Hg2AsF (R3m) by DFT (PBE) => ρ 7.675 g cm⁻³, average nearest-neighbor distance 2.547 Å, lattice parameter a 4.469 Å, c lattice constant 18.58 Å, avg. NN distance at the As site (4 neighbors) 2.592 Å
InB6P7 (Fmm2) by PBE+D3 => calculated electronic band gap 0.00 eV
ZrGeO4 (P4/nbm) by DFT (PBEsol) (remark: doubtful) => directionally averaged hole effective mass (harmonic mean) 3.119 m₀
Ca3LaSi8 (P-4m2) by DFT (r2SCAN) => ρ 3.197 g cm⁻³, average nearest-neighbor distance 2.556 Å, lattice parameter a 4.319 Å, c lattice constant 13.47 Å, avg. NN distance at the Si site (3 neighbors) 2.373 Å
Sn2RuTaO6 (Fm-3m) by WC => DOS near EF (about ±0.2 eV) 0.411 states/eV per atom, spin polarization near EF -20.38 %, maximum atom-resolved spin moment 0.355 μ_B
Ba2MnFeO6 (P4/mmm) by DFT (PBEsol) => lattice parameter a 3.900 Å, c lattice constant 7.805 Å, ρ 6.734 g cm⁻³, average nearest-neighbor distance 2.109 Å, shortest O nearest-neighbour distance 1.942 Å, distance from oxygen to the furthest atom in its first coordination sphere 1.961 Å
NaPF6 (R-3) by SevenNet-0 (machine-learned potential) => G_VRH 8.90 GPa, aggregate Young's modulus Y (VRH) 22.56 GPa, c11 27.34 GPa, c12 7.88 GPa, c13 12.87 GPa, c33 23.90 GPa
cubic perovskite PbSnO3 (Pm-3m) by revTPSS (remark: doubtful) => directionally averaged hole effective mass (harmonic mean) 1.424 m₀
HfSn3S7Se (Pm), [100] axis strained uniaxially by -1% by optB88-vdW => strain energy 0.794 meV/atom, uniaxial tensile stress (negative in compression) -0.977 GPa
Rb4Fe2O5 (C2/c) by PBE+U => atomic volume 21.0 Å³ per atom
Ca3Mn2O7 (Cmcm), (001) plane strained biaxially by -3.6% by DFT (r2SCAN) => calculated electronic band gap 0.34 eV [experimental value: unstrained Ca3Mn2O7 (Cmc21): band gap = 1.29 eV (polycrystal, 295 K, diffuse reflectance)]
InSbSe3, freestanding sheet, fixed BiSbSe3 cell by DFT (PBEsol) (remark: without LO-TO splitting) => top zone-centre optical mode 199 cm-1
Na3V6N11 (P4bm), +3.6% biaxial strain in the (100) plane by DFT (PBEsol) => atomic volume 14.4 Å³ per atom
tetragonal Sr2MgWO6, (001) plane strained biaxially by -3.6% by GLLB-SC (remark: doubtful) => CBM effective mass 1.89 m₀
Ba2PbSnO6 (I4/m), P = 6 GPa by GLLB-SC => CBM effective mass 0.26 m₀
CoPt3Ge2Si2 (Pm) by MACE-MPA-0 (machine-learned potential) => G_VRH 63.83 GPa, aggregate Young's modulus Y (VRH) 170.5 GPa, Poisson's ratio νH in the Hill approximation 0.336, speed of sound (longitudinal, polycrystalline) 4.705 km s⁻¹, polycrystalline shear wave velocity 2.341 km s⁻¹, elastic Debye temperature θD 316.6 K
Na6AsPSe8 (P-4), (001) plane strained biaxially by -0.75% by MACE-MPA-0 (machine-learned potential) (remark: doubtful) => atomic volume 25.6 Å³ per atom
Ni2Al (P-3m1), uniaxially strained by +4.5% along [11-20], zero transverse strain by EAM (force field) => strain energy 20.14 meV/atom, uniaxial tensile stress (negative in compression) 12.35 GPa
MgRuAs2 (R3m) by rev-vdW-DF2 => atomic volume 23.4 Å³ per atom
Ba2SrZr2SnO9 (P3m1), +2% biaxial strain in the (0001) plane by DFT (PBE) => CBM effective mass 0.79 m₀
zinc-blende AlP (F-43m) by GW (G0W0@LDA) => calculated electronic band gap 2.42 eV [experimental value: band gap = 2.43 eV (zincblende, 300 K, indirect)]
TaSiC2 (P3m1), [0001] axis strained uniaxially by -1.2% by DFT (PBE) => DOS near EF (about ±0.2 eV) 0.254 states/eV per atom
HgAsSe2 (R-3m), on the lattice of HgSbSe2 by DFT (PBEsol) => DOS near EF (about ±0.2 eV) 0.537 states/eV per atom, average Fermi velocity 6.349 10⁵ m/s
TaReS2Se2 (P-6m2) by DFT-LDA (remark: doubtful: it includes the strain energy of another functional's geometry) => enthalpy of formation -0.62 eV atom⁻¹